Calculated properties

| crystal | symmetry | method | remark | volume per atom [A^3/atom] | experimental value |
|---|---|---|---|---|---|
| TaSeS | Cm | rVV10 | - | 21.6 | - |
| Pd2ZrSi2 | I4/mmm | PET-OMat-S (machine-learned potential) | - | 16.0 | - |
| Sc4NiPt3Cu4Sn4 | P-43m | GGA-PBEsol | - | 16.3 | - |
| CrIrNi | P21/m | PET-OMat-S (machine-learned potential) | - | 12.3 | - |
| ZnPb2Sn2Te5 | Cm | GGA-PBEsol | - | 32.0 | - |
| Tl2MnBr2Cl4 | I4/mmm | PET-OMat-S (machine-learned potential) | - | 28.9 | - |
| V3Au2 | I4/mmm | r2SCAN+SOC | - | 14.8 | - |
| Sr4IrPt3Si4 | I-42m | GGA-PBEsol | - | 22.9 | - |
| TaVMo | P4/nmm | r²SCAN | - | 15.6 | - |
| Sc3As2Se | Immm | GGA-PBEsol | - | 19.8 | - |
| WMoS2Se2 | C2/m | SevenNet-l3i5+D3(BJ) (machine-learned potential) | - | 18.3 | - |
| Ti6Co5Cu | Immm | GGA-PBEsol | - | 12.9 | - |
| BaTaO3 | Pm-3m | r²SCAN | - | 13.7 | - |
| MgGaNO | Pca21 | HSE | - | 11.7 | - |
| CaSn3GeO9 | C2 | rigid-ion Morse (force field) | doubtful: it relaxed to a cell whose proportions differ from the given one's by over 8% | 15.3 | - |
| Ag7Al | Immm | GGA-PBEsol | - | 16.4 | - |
| FeAl5 | Pmma | MACE-MPA-0 (machine-learned potential) | - | 15.1 | - |
| LiVOsPb | F-43m | r²SCAN | - | 15.5 | - |
| RuNiCu | Imm2 | GGA-PBEsol | - | 11.8 | - |
| HoIn3 | Pm-3m | BEEF-vdW | - | 26.2 | volume 23.91 Å³/atom (diffraction) |
| BaIrAl4 | Pmma | GGA-PBEsol | - | 20.8 | - |
| RhTeBr | C2/m | r2SCAN+D3(BJ) | - | 25.0 | - |
| TiHf2S6 | P-31m | r2SCAN+rVV10 | - | 21.3 | - |
| Cs2MnSnTe4 | Fddd | GGA-PBEsol | - | 39.5 | volume 41.67 Å³/atom (diffraction) |